Computed values

Fe6TlGe (P4/mmm) by DFT-HSE06 -> energy of formation 0.1 eV/atom
BaB2HfO6 (R-3c) by DFT-r2SCAN -> lattice constant a 5.154 Å, lattice constant c 33.95 Å, density 5.528 g/cm³, mean distance to the nearest neighbour 1.583 Å
scandium indium nitride (ScInN₂) (Pmmn), -3% strain along the [001] axis, no transverse cell relaxation by DFT-HSE06 -> calculated band gap 3.0 eV
silver indium gallium telluride (Ag₃In₂GaTe₆) (C2) by DFT-PBEsol -> lowest optical phonon at the zone centre (negative if imaginary) 31.30 cm⁻¹
aluminum thallium antimonide (AlTlSb₂) (I4̄2d) by HSE03 -> volume 33 Å³/atom
gold palladium arsenide (AuPd₅As) (P4/mmm) by SevenNet-0 (machine-learned potential) -> volume 17 Å³/atom
BaZnO2 (Cmcm), -1.5% biaxial strain in the (001) plane, other dimensions held by DFT-HSE06 -> mean distance to the nearest neighbour 2.162 Å, shortest distance from Ba to its first shell of neighbours 2.717 Å, longest distance from Ba to its first shell of neighbours 2.719 Å
BaAl2SiSe6 (P1) by r²SCAN+D3(BJ)-ATM -> mean electronic relative permittivity 5.450, long-wavelength refractive index (mean over directions) 2.335
Sn₆S₅Se (C2/m) by DFT-HSE06 -> volume 25 Å³/atom
ZnAt₂ (P4₂/nmc) by rVV10 -> energy of formation -0.6 eV/atom
SrNiTeO₆ (P312), ε_biax = +2.4% in the (0001) plane by DFT-HSE06 -> calculated band gap 3.0 eV
calcium peroxide (CaO₂) (C2/c) by TASK -> calculated band gap 4.1 eV
ZrO2 (P42/nmc), at 20 GPa by DFT-r2SCAN -> volume 10 Å³/atom; vs measured: ZrO2 (P42/nmc) at ambient pressure: volume = 11.16 Å³/atom (diffraction)
AlBN₂ (P3m1), [112̄0]–[11̄00] shear strain: +6.75% by SCAN+rVV10 -> calculated band gap 4.4 eV
211 MAX phase Ta₂AlC, ε_biax = -1% in the (112̄0) plane by PET-MAD-S 1.6 (machine-learned potential) -> energy relative to the unstrained cell 2.524 meV/atom, mean in-plane stress, positive in tension -2.831 GPa
CdAsBr (P2₁/m) by HSE06+D3(BJ) -> volume 28 Å³/atom
Ti-Pd-Ag compound Ti₄PdAg (Cmmm) by DFT-PBEsol -> energy of formation -0.3 eV/atom
Y5GaN6 (P2/m) by HSE12 -> calculated smallest direct gap 1.776 eV
Cd2Si2P3Sb (C2) by r²SCAN+rVV10 -> energy of formation -0.2 eV/atom
Ra2SrHf2O7 (I4/mmm) by HISS+SOC -> calculated band gap 5.7 eV
Hf₄VS₆Se₄ (P3m1) by rVV10 -> energy of formation -1.4 eV/atom
HfNH (F-43m) by rev-vdW-DF2 (remark: without LO-TO splitting) -> top optical phonon 1202 cm-1
strontium tin selenide (SrSn₂Se₃) (P3̄m1) by DFT-PBEsol -> volume 28 Å³/atom
sodium copper sulfide (NaCuS) (P6₃/mmc) by PET-OMAD-S (machine-learned potential) (remark: without LO-TO splitting) -> top optical phonon 279 cm-1
Ti-Co-Cu compound TiCo₄Cu₃ (I4/mmm) by PET-OMat-S (machine-learned potential) -> elastic constant C44 102.0 GPa, Poisson's ratio (Hill average) 0.319, longitudinal speed of sound in a polycrystal 5.480 km/s, transverse speed of sound in a polycrystal 2.823 km/s, elastic Debye temperature 414.7 K
scandium iron telluride (Sc₅FeTe₆) (P3̄1m) by DFT-PBEsol -> lattice constant a 7.025 Å, lattice constant c 6.710 Å, density 6.058 g/cm³, mean distance to the nearest neighbour 2.840 Å
AlB2-type MgB2 (P6/mmm), -1.5% uniaxial strain along [11-20] by mBEEF -> volume 9 Å³/atom; vs measured: unstrained MgB2 (P6/mmm): volume = 9.68 Å³/atom (diffraction)
Cu2CdSiTe2S2 (Fmm2) by DFT-HSE06 -> mean distance from Te to its 4 nearest neighbours 2.615 Å
calcium ruthenium cobalt silicide (CaRuCoSi₂) (I4̄m2) by DFT-r2SCAN -> phonon-limited resistivity at 300 K 24 μΩ cm
platinum diphosphide (PtP₂) (C2/c) by DFT-r2SCAN -> bulk modulus 144 GPa
potassium rubidium silver antimonide (KRb₂Ag₃Sb₂) (R3̄m) by DFT-PBEsol -> elastic constant C33 38.33 GPa, elastic constant C44 8.84 GPa, highest zone-centre vibration of the computed cell 202.5 cm⁻¹, energy of mixing from K3Ag3Sb2 and Rb3Ag3Sb2 in the R-3m structure 17.25 meV/atom, Poisson's ratio (Hill average) 0.329, longitudinal speed of sound in a polycrystal 2.455 km/s
magnesium silver phosphide (MgAgP) (P4/nmm) by DFT-HSE06 -> bulk modulus 83 GPa